| crystal | symmetry | case | theory | remark | result | observed |
|---|---|---|---|---|---|---|
| Hf2SiN4 | Fd-3m | +3% biaxial strain in the (111) plane, other dimensions held | DFT-r2SCAN | - | computed E$_g$ 0.0 eV | - |
| cubic perovskite rubidium lead trichloride | - | at 1 GPa | DFT-PBE | - | CBM effective mass 0.27 mₑ | - |
| Cu$_3$Co | Pmm2, orthorhombic | - | PET-OMat-S (machine-learned potential) | without LO-TO splitting | highest Γ-point phonon frequency 260 cm^-1 | - |
| Ga$_3$YN$_4$ | Amm2, orthorhombic | - | DFT-PBE | doubtful: it includes the strain energy of another functional's geometry | ΔE$_f$ -0.6 eV atom⁻¹ | - |
| FeOCl-type titanium nitride bromide | - | +0.75% biaxial strain in the (001) plane | PBE+D3(BJ) | without LO-TO splitting | highest Γ-point phonon frequency 625 cm^-1 | - |
| δ′-niobium nitride | P6$_3$/mmc, hexagonal | -1% biaxial strain in the (10-10) plane | DFT-PBEsol | - | lowest optical-branch frequency at the BZ center (negative for an imaginary mode) 178.1 cm^-1 | - |
| Fe2CoNi | Pmmm | +0.5% uniaxial strain along [010] | WC | - | magnetic moment per atom 1.8 μB per atom | - |
| ordered W$_{0.5}$Mo$_{0.5}$N | P$\bar{3}$m1, trigonal | - | revTPSS | - | DOS within ~0.2 eV of E$_F$ 0.450 states/eV per atom; average band velocity magnitude at E$_F$ 7.184 10⁵ m/s | - |
| PdNiSi$_2$ | Pmc2$_1$, orthorhombic | -1% uniaxial strain along [001] | MACE-MPA-0 (machine-learned potential) | - | volume per atom 13 A^3/atom | - |
| tausonite (STO) | - | - | rigid-ion Morse (force field) | - | volume per atom 12 A^3/atom | volume = 11.91 Å³/atom (diffraction) |
| CoNiSi$_4$ | R$\bar{3}$m, rhombohedral | +0.5% uniaxial strain along [1-100] | GFN1-xTB (tight binding) | - | volume per atom 14 A^3/atom | - |
| ordered Ba$_{0.5}$Sr$_{0.5}$O$_2$ | I422, tetragonal | - | MACE-MPA-0 (machine-learned potential) | - | ΔE$_f$ -1.9 eV atom⁻¹ | - |
| SnSi5 | Imm2 | -3% biaxial strain in the (001) plane | DFT-PBEsol | without LO-TO splitting | highest Γ-point phonon frequency 516 cm^-1 | - |
| Li$_2$SbNbO$_6$ | R$\bar{3}$, rhombohedral | -1% uniaxial strain along [11-20] | DFT-r2SCAN | doubtful: it includes the strain energy of another functional's geometry | strain energy E$_s$ 0.680 meV per atom | - |
| ordered Si$_{0.5}$Sn$_{0.5}$ | Pm$\bar{3}$m, cubic | - | PET-OMat-S (machine-learned potential) | - | E − E(R$\bar{3}$m) 243.6 meV per atom | - |
| HfNbV$_2$O$_8$ | P2, monoclinic | - | RPBE | - | magnetic moment per atom 0.2 μB per atom | - |
| Au$_2$AgInSn$_4$ | P2/m, monoclinic | - | PET-OMat-S (machine-learned potential) | - | Voigt–Reuss–Hill shear modulus 6.67 GPa; aggregate Young's modulus Y (VRH) 19.14 GPa; VRH Poisson's ratio 0.434; isotropic aggregate V$_P$ 2.564 km/s; S-wave velocity of the polycrystalline material 0.872 km/s; Debye temperature (elastic) 99.91 K | - |
| ordered Cd$_{0.2}$Hg$_{0.2}$Zn$_{0.6}$Te | Cm, monoclinic | Cm order with 67% unlike pairs | PET-OMAD-S (machine-learned potential) | - | ΔE$_f$ -0.3 eV atom⁻¹ | - |
| MgGaAlO$_4$ | Imma, orthorhombic | +1% biaxial strain in the (001) plane | PET-OMAD-S (machine-learned potential) | - | strain energy E$_s$ 1.397 meV per atom; direction-averaged in-plane stress σ$_{ip}$ (positive for tension) 2.200 GPa | - |
| Hf$_2$TiVO$_8$ | Cm, monoclinic | - | DFT-PBEsol | - | ΔE$_f$ -3.1 eV atom⁻¹ | - |
| MgCu$_5$O$_6$ | Cm, monoclinic | - | DFT-PBE | - | ⟨d⟩ from the Cu site to its 4 NNs 1.969 Å | - |
| B1 aluminum arsenide | - | - | PET-OMat-S (machine-learned potential) | - | Voigt–Reuss–Hill shear modulus 38.80 GPa; aggregate Young's modulus Y (VRH) 98.94 GPa; E − E$_{ZB}$ 290.6 meV per atom | AlAs (F-43m): shear modulus = 44 GPa, Young's modulus = 116 GPa |
| wurtzite ZnO | P63mc | - | PBE+D3(BJ) | doubtful | average high-frequency dielectric constant 5.274 | electronic permittivity = 3.73 |
| Ni$_2$CuSn | R3m, rhombohedral | -2% biaxial strain in the (0001) plane | SevenNet-0 (machine-learned potential) | - | volume per atom 13 A^3/atom | unstrained Ni2CuSn (Fm-3m): volume = 13.05 Å³/atom (diffraction) |